monoclinic W2Co3CuNi2 (space group C2) was studied in SevenNet-0 (machine-learned potential) (remark: doubtful: it relaxed to a cell whose proportions differ from the given one's by over 8%), where its formation energy per atom equals 0.01 eV/atom.

Within BEEF-vdW, a P-on-C substitution (P_C) (next to 3 Si and 1 W) in monoclinic WSi5C6 (space group P2) (on 1 of 12 sublattice sites) is found to have a near-Fermi-level density of states (DOS, window half-width ≈ 0.4 eV) of 0.324 states/eV per atom.

Within PBEsol, O substituting for S in Ag2Al2STe3 (space group C2) (1 in 4) is found to have a ΔE_sub of -1.76 eV.

Within OFR2, SrCa2Au (space group P4/mmm) is found to have a near-Fermi-level density of states (DOS, window half-width ≈ 0.4 eV) of 0.887 states/eV per atom.

Neutral Cu in an interstitial position (Cu_i) in tetragonal CsKMg2Sb2 (space group P4mm) (24-atom supercell, referenced to the pure elements) was studied in PET-OMat-S (machine-learned potential), where its formation energy equals 1.59 eV.

GeTe2 (space group P41212) was studied in AM05, where its volume equals 33.3 Å^3/atom.

A Si-on-C substitution (Si_C) (site 1 of 3) in trigonal Hf5TiC3N3 (space group P3m1) (on 1 of 9 sublattice sites) was studied in r2SCAN (remark: doubtful), where its ΔE_sub equals 3.13 eV.

Substitutional Nb (Nb_Ni) in γ-Ni (on 1 of 27 sublattice sites) was studied in r2SCAN, where its near-Fermi-level density of states (DOS, window half-width ≈ 0.4 eV) equals 1.119 states/eV per atom, its spin polarization ratio near the Fermi energy equals -70.43 % and its maximum site-projected spin moment equals 0.848 μB.

Within PBEsol, a Ge-on-Si substitution (Ge_Si) in cubic LiNi2Si (space group Fm-3m) (on 1 of 8 sublattice sites) is found to have a ΔE_sub of 0.63 eV.

A Sb-on-Se substitution (Sb_Se) (next to 2 Mn) in orthorhombic CsGdMnSe3 (space group Cmcm) (on 1 of 18 sublattice sites) was studied in PET-OMat-S (machine-learned potential) (remark: not the ground state), where its ΔE_sub equals 2.27 eV.

Hf8Sn (space group I4/mmm) was studied in PET-OMat-S (machine-learned potential), where its lowest zone-center optical phonon frequency (negative if imaginary) equals 65.67 cm^-1.

Within HSE06, a Cd-on-In substitution (Cd_In) (site 1 of 2) in trigonal In2GaAlAs4 (space group P3m1) (on 1 of 8 sublattice sites) is found to have a theoretical widest gap in the density of states around E_F of 0.539 eV and a theoretical energy gap between occupied and unoccupied states of 0.000 eV.

A neutral Ba vacancy defect (Vac_Ba) (next to 8 Ba, 3 Ga and 4 Ge) in orthorhombic Ba4Ga3Ge (space group Pmm2) (32-atom supercell) was studied in HSE06, where its near-Fermi-level density of states (DOS, window half-width ≈ 0.4 eV) equals 0.664 states/eV per atom.

monoclinic Hf2PtS2Te4 (space group Cm) was studied in HSE06+D3(BJ), where its theoretical VBM–CBM gap equals 0.61 eV.

A neutral Ta-on-Ir antisite in TaIrSi (space group Pnma) (24-atom cell, from the pure elements) was studied in r2SCAN+SOC (remark: doubtful: it includes the strain energy of another functional's geometry), where its formation energy equals 2.13 eV.

orthorhombic Rb2GeClIBr2 (space group Immm) was studied in vdW-DF2, where its hole eff. mass (directional harmonic avg.) equals 0.215 m_e.

Within SCC-DFTB (tight binding), 4H hexagonal Ag(11-20) surface (5.7 Å slab) is found to have a near-Fermi-level density of states (DOS, window half-width ≈ 0.2 eV) of 0.395 states/eV per atom.

The (110) surface of ZrTiSi4 (space group Pmma) (7.6 Å film) was studied in TM (remark: doubtful: it includes the strain energy of another functional's geometry), where its surface energy σ equals 1.99 J m⁻².

A Pt-on-Pd substitution (Pt_Pd) in trigonal Y3IrPd2Al3 (space group P31m) (on 1 of 6 sublattice sites) was studied in r2SCAN-L, where its near-Fermi-level density of states (DOS, window half-width ≈ 0.4 eV) equals 0.691 states/eV per atom.

A neutral Ti vacancy in SrTi2Nb2O6 (space group P4/mmm) (44-atom cell) was studied in r2SCAN, where its average outward breathing displacement of the defect's nearest neighbours equals 0.102 Å and its greatest distance moved by any host atom equals 0.184 Å.

The (10-10) surface of MoNiAs (space group P-62m) (5.2 Å film) was studied in r2SCAN, where its WF equals 4.24 eV.

A neutral Sc-on-Ta antisite in Ba2ScTaO6 (space group P4/mmm) (40-atom cell) was studied in HISS, where its theoretical widest gap in the density of states around E_F equals 4.510 eV, its theoretical energy gap between occupied and unoccupied states equals 0.449 eV, its net spin magnetization integrated over the cell equals 2 μB and its maximum site-projected spin moment equals 0.250 μB. In experiments on undoped Ba2ScTaO6 (Fm-3m), the band gap is 4.66 eV (powder, diffuse reflectance).

Within PBEsol, tetragonal Ti3Nb2(001) surface (space group I4/mmm) (14.5 Å slab) is found to have a near-Fermi-level density of states (DOS, window half-width ≈ 0.2 eV) of 1.677 states/eV per atom.

rhombohedral RbKCl2F12 (space group R-3) was studied in PET-MAD-S 1.6 (machine-learned potential), where its compression modulus equals 20 GPa.